Hf2CN (space group R-3m, no. 166), +2% uniaxial strain along [0001] by DFT-LDA => cell volume per atom 11.7 Å³/atom
silicon(IV) oxide (space group Fddd, no. 70), +2.4% uniaxial strain along [001] by SevenNet-l3i5 (machine-learned potential) => cell volume per atom 14.1 Å³/atom [experimental value: unstrained SiO2 (P3221): volume = 12.54 Å³/atom (diffraction)]
ordered Ta0.6Nb0.4C (space group I4/mmm, no. 139) by DFT (r2SCAN) => cell volume per atom 11.3 Å³/atom
HfMoP2 (space group Imm2, no. 44), -1.2% uniaxial strain along [100] by DFT (PBE) => cell volume per atom 16.1 Å³/atom